{"formula": "WO2Cl2", "sg": "Pmc21", "case": "-3% uniaxial strain along [100]", "xc": "LDA", "remark": "doubtful", "directional harmonic mean hole mass ⟨1/m_h*⟩⁻¹ [mₑ]": 1.576}
{"formula": "BiRbK2Cl6", "sg": "Fm-3m", "xc": "PBEsol", "directional harmonic mean hole mass ⟨1/m_h*⟩⁻¹ [mₑ]": 1.007}
{"formula": "Sc2BeP2S", "sg": "P-6m2", "xc": "PBEsol", "directional harmonic mean hole mass ⟨1/m_h*⟩⁻¹ [mₑ]": 0.383}
{"formula": "ordered Sn0.5Si0.5O2", "sg": "Pc", "xc": "LDA", "remark": "doubtful", "directional harmonic mean hole mass ⟨1/m_h*⟩⁻¹ [mₑ]": 4.810}
{"formula": "AlGa2PAs2", "sg": "P3m1", "case": "+1.5% isotropic strain within the (11-20) plane", "xc": "SCAN", "directional harmonic mean hole mass ⟨1/m_h*⟩⁻¹ [mₑ]": 0.153, "E_strained − E_unstrained [meV/atom]": 5.373, "mean in-plane stress (negative in compression) [GPa]": 2.438}
{"formula": "Al2B2N3As", "sg": "Pmm2", "xc": "PBE", "directional harmonic mean hole mass ⟨1/m_h*⟩⁻¹ [mₑ]": 0.664}
{"formula": "ZrTiO4", "sg": "Pc", "xc": "PBE", "remark": "doubtful", "directional harmonic mean hole mass ⟨1/m_h*⟩⁻¹ [mₑ]": 2.852}
{"formula": "YLaO3", "sg": "P3m1", "case": "-0.75% [0001] uniaxial strain", "xc": "SCAN", "remark": "doubtful", "directional harmonic mean hole mass ⟨1/m_h*⟩⁻¹ [mₑ]": 1.206}
{"formula": "TiAl2SrO6", "sg": "R32", "case": "at a pressure of 6 GPa", "xc": "PBEsol", "directional harmonic mean hole mass ⟨1/m_h*⟩⁻¹ [mₑ]": 1.319}
{"formula": "In2Sc2YN5", "sg": "Imm2", "case": "-2% isotropic strain within the (001) plane", "xc": "PBEsol", "directional harmonic mean hole mass ⟨1/m_h*⟩⁻¹ [mₑ]": 0.364}
{"formula": "ordered Sn0.5GeSi1.5N4", "sg": "Pm", "case": "+3.6% isotropic strain within the (001) plane", "xc": "GLLB-SC", "remark": "doubtful", "directional harmonic mean hole mass ⟨1/m_h*⟩⁻¹ [mₑ]": 1.864}
{"formula": "cubic CsPbBr3", "sg": "Pm-3m", "case": "+1.6% uniaxial strain along [111], other dimensions held", "expt.": "unstrained CsPbBr3 (Pnma): hole mass 0.26 m_e (angle-resolved photoelectron spectroscopy)", "xc": "r2SCAN", "directional harmonic mean hole mass ⟨1/m_h*⟩⁻¹ [mₑ]": 0.187, "E_strained − E_unstrained [meV/atom]": 0.778, "uniaxial normal stress (compression negative) [GPa]": 0.430}